| crystal | symmetry | case | functional | remark | calculated lowest direct band-gap energy E_dir [eV] | measured |
|---|---|---|---|---|---|---|
| cesium hexafluorobismuthate | No. 148 | - | PBE0 | - | 5.724 | - |
| ScInN2 | No. 156 | - | PBE+SOC | - | 1.376 | - |
| tetragonal barium titanate | - | cell parameters taken from PbTiO3 | GGA-PBEsol | - | 2.482 | unstrained BaTiO3 (tetragonal, P4mm): smallest direct gap = 3.05 eV (single crystal, 298 K, from k^2 extrapolation, optical absorption edge) |
| zinc-blende CdTe | F-43m | +2.4% uniaxial strain along [001] | B3LYP+D3(BJ) | - | 1.827 | unstrained CdTe (zincblende, F-43m): band gap = 1.4 eV |
| In5GaSe6 | - | sheet | r²SCAN | - | 1.988 | - |
| hexagonal tungsten trioxide | No. 191 | - | GGA-PBEsol | - | 1.367 | WO3 (P21/c): smallest direct gap = 3.5 eV (direct optical gap, photoelectrochemical) |
| SnGeBi4Te8 | - | sheet, +2% uniaxial strain in its plane, at right angles to a shortest lattice vector | GGA-PBEsol | doubtful: the gap is so narrow that the bands may be crossed or inverted | 0.392 | - |
| AgY2KO4 | No. 12 | - | HSE06@PBE | - | 4.179 | - |
| MgO | P42/mnm | +1% uniaxial strain along [001] | PBE0@PBE | - | 5.789 | unstrained MgO (NaCl type, Fm-3m): band gap = 8.0 eV |
| Al3GaO6 | No. 146 | under biaxial strain of +2.4% in the (0001) plane, other dimensions fixed | GGA-PBE | - | 3.959 | Al3GaO6 (alloy, R-3c): band gap = 7.88 eV (film, XPS energy-loss onset) |
| rock-salt strontium selenide | - | - | GW (G0W0@PBE) | - | 4.253 | smallest direct gap = 4.47 eV (NaCl type, single crystal, 2 K, direct gap at X point) |
| PbFCl-type BaFI | - | uniaxial strain ε = -1.5% along [110] | r²SCAN | - | 4.501 | - |
| rock-salt barium sulfide | No. 225 | - | GW (G0W0@PBE) | - | 3.713 | smallest direct gap = 3.94 eV (NaCl type, single crystal, 2 K, direct gap at X point) |
| HgCd3S2Se2 | No. 25 | +0.75% biaxial strain parallel to (100) | B3LYP | - | 1.466 | - |
| PZT 50/50 | No. 25 | +1.5% biaxial strain parallel to (001) | r²SCAN | doubtful: the cells may differ in a second way, such as a distortion that only some of them made, so their differences needn't come from the stated change | 3.040 | - |
| zinc-blende boron phosphide | No. 216 | +3% biaxial strain parallel to (001) | GW (G0W0@PBE) | - | 3.852 | BP (F-43m): smallest direct gap = 4.25 eV (film, photo- and electroreflectance) |
| tin nitride | No. 159 | - | PBE0@PBE | - | 2.300 | Sn3N4 (γ, spinel, Fd-3m): band gap = 1.55 eV |
| cubic calcium titanate | No. 221 | - | GW (G0W0@PBE) | - | 3.840 | CaTiO3 (orthorhombic perovskite, Pnma): smallest direct gap = 3.5 eV (Gamma-Gamma, approximate) |
| PbHfO4 | No. 115 | - | HSE | - | 1.759 | - |
| AlGaO3 | No. 4 | uniaxial strain ε = +1.5% along [100] | HSE06@PBE | - | 5.122 | AlGaO3 (alloy, R-3c): band gap = 6.45 eV (film, XPS energy-loss onset) |
| Sn3Si5 | No. 215 | - | B3LYP | - | 1.807 | - |
| GeBiSb3Te7 | No. 156 | +0.5% biaxial strain parallel to (0001) | rev-vdW-DF2 | - | 0.154 | - |
| HgSbNI2 | No. 38 | - | r²SCAN | - | 1.734 | - |
| 2H-CuScO2 | P63/mmc | -3% biaxial strain in the (0001) plane, other dimensions held | GW (G0W0@PBE) | - | 3.482 | unstrained CuScO2 (3-layer polytype, R-3m): optical gap = 3.88 eV (powder, UV-vis absorption spectra) |